Computed values

YPaAl2C3 in P2_1/m, #11 by DFT-r2SCAN => current spin polarisation (positive for majority spin) 0.0 %, smallest unscreened plasma frequency for any polarisation direction 0.24 eV, largest principal value of the plasma frequency tensor 0.42 eV, resistivity × mean free path (ρλ) 846.3 10⁻¹⁶ Ω m², best-axis ρλ product 543.0 10⁻¹⁶ Ω m², RMS Fermi velocity vF,rms 1.61 10⁵ m/s
KNaBi2 in P2_1/c, #14 by r2SCAN+rVV10 => theoretical density 5.66 g/cm³, ΔE vs. competing phases 19 meV atom⁻¹, cohesive energy Ec 2.20 eV atom⁻¹, D(EF) 0.02 per eV per atom
La2RuI in P6_3/mmc, #194 by r2SCAN+rVV10, from the Fermi surface => ⟨ωp⟩ 2.95 eV
YCl3 in C2/m, #12 by r2SCAN+rVV10 => theoretical density 2.71 g/cm³, ΔE vs. competing phases 20 meV atom⁻¹, cohesive energy Ec 4.75 eV atom⁻¹; vs expt.: density 2.61 g/cm³ (monoclinic, 298 K, X-ray density), cohesive energy 4.64 eV per atom (heats of formation)
MgHfH4 in R-3m, #166 by DFT-PBEsol => smallest unscreened plasma frequency for any polarisation direction 1.54 eV, largest principal value of the plasma frequency tensor 5.39 eV, RMS Fermi velocity vF,rms 7.35 10⁵ m/s, resistivity × mean free path (ρλ) 18.0 10⁻¹⁶ Ω m², best-axis ρλ product 12.5 10⁻¹⁶ Ω m², (ρλ)_max (worst axis) 157.6 10⁻¹⁶ Ω m²
Na5(HPO4)(PO4) in Cm by DFT-HSE06 => calculated band gap 5.61 eV
OsAsP in Pmn2_1, #31 by r2SCAN+rVV10 => formation energy -0.45 eV atom⁻¹
La2Hf3O9 in Pmma, #51 by DFT-r2SCAN => magnetic moment per atom 0.00 μB per atom
La2CBr2 in R-3m, #166 by derived from a calculation of effective masses (r2SCAN on HSE06+D3's structure, without spin-orbit coupling) => mean in-plane me* (r²SCAN) 0.48 m_e
KNa2(BF4)F2 in I-4m2, #119 by DFT-HSE06 => calculated band gap 7.86 eV
La2Re2I in P63/mmc by r2SCAN+rVV10 => magnetic moment per atom 0.00 μB per atom
Pd2GaAl in P4/mmm, #123 by DFT-r2SCAN => magnetic moment per atom 0.00 μB per atom
CsBr3 in Pnma by DFT-r2SCAN => magnetic moment per atom 0.00 μB per atom
Bi4Ti2SnO12 in R3, wavelength: 1064 by at 1064 nm, r2SCAN carried to HSE06's gap by Miller's rule => highest phase-matchable effective SHG coefficient at 1064 nm 6.55 pm/V, phase-matched figure of merit d_eff²/n³ at 1064 nm 3.09 pm²/V², powder d_eff (λ = 1064 nm) 7.33 pm/V, maximum SHG coefficient d for parallel pump and harmonic polarizations at 1064 nm 9.99 pm/V
Hg2Cd in I4/mmm, #139, wavelength: 413, thickness: 10 by DFT-r2SCAN => mean absorption cross section per unit volume of a small sphere in water at wavelengths from 400 to 700 nm 13.3 μm² per μm³, mean absorption cross section per unit volume of a small sphere in water at wavelengths from 700 to 1350 nm 2.9 μm² per μm³, mean interband contribution to Im ε between 800 and 2500 nm 37.7
BaGe in Cmcm, #63 by DFT-r2SCAN => formation energy -0.72 eV atom⁻¹
delta-Tb2Si2O7 in Pnma, #62 by DFT-r2SCAN => theoretical density 5.70 g/cm³, ΔE vs. competing phases -20 meV atom⁻¹; vs expt.: Tb2Si2O7 (type B (triclinic), P-1): density 6.04 g/cm³ (powder, X-ray density)
SbTe2 in P-3m1, #164 by DFT-r2SCAN => plasma energy ħω_p (r2SCAN) 3.56 eV, 300 K resistivity of 8-nm-wide square nanowires calculated with the r²SCAN functional 77.7 μΩ-cm, phonon contribution to the resistivity at 77 K (Ziman formula, r2SCAN meta-GGA) 14.88 μΩ-cm, r2SCAN phonon-limited TCR at 300 K 0.34 % per K, r2SCAN Drude scattering time τ at 300 K 5.9 fs, resistivity anisotropy ρ_max/ρ_min 2.01
In3AsSe2S in Pmn2_1, #31 by a calculation of effective masses (r2SCAN on HSE06+D3's structure, without spin-orbit coupling) => ⟨mh*⟩ 0.66 m_e, electron density-of-states effective mass 0.16 m_e, m*e along the lightest axis 0.12 m_e, m*e along the heaviest axis 0.22 m_e, splitting between the lowest and next conduction bands at the conduction band minimum 0.69 eV, hole density-of-states effective mass 1.37 m_e
LiAlS2 in I-42d, #122 by time-dependent r2SCAN => main peak position of the TDDFT energy-loss function 18.1 eV
RbTl2BO3 in P2_13, #198 by r2SCAN+rVV10 => average volume per atom 18.7 Å³ per atom
LaZnSbO in P4/nmm by DFT-HSE06 => formation energy -1.88 eV atom⁻¹
Ti3N2 in Immm by DFT-PBEsol => theoretical density 5.13 g/cm³, D(EF) 0.47 per eV per atom
ThNF in P4/nmm, #129 by DFT-HSE06 => calculated smallest valence-to-conduction band separation at the same k-point 4.03 eV; vs expt.: ThNF (R-3m): band gap 3.0 eV (approximate experimental value)
Zr5Si3O in P63/mcm by DFT-r2SCAN => formation energy -1.39 eV atom⁻¹
Mo3Re in R-3m, #166 by DFT-r2SCAN => formation energy 0.02 eV atom⁻¹
Cs2AgBiCl6 double perovskite in Fm-3m, #225 by DFT-r2SCAN => optical dielectric constant 3.88
Heusler LiPd2Ga by DFT-r2SCAN => magnetic moment per atom 0.00 μB per atom
AgO in P4_2/mmc, #131 by DFT-r2SCAN => D(EF) 0.423 per eV per atom
matlockite-type BiOBr by DFT-r2SCAN => average volume per atom 21.9 Å³ per atom; vs expt.: volume 20.64 Å³/atom (diffraction)
PbGeSe2 in R-3m, #166 by DFT-HSE06 => calculated smallest valence-to-conduction band separation at the same k-point 0.41 eV
Th2Sb2AsS in P4mm by DFT-PBEsol => magnetic moment per atom 0.00 μB per atom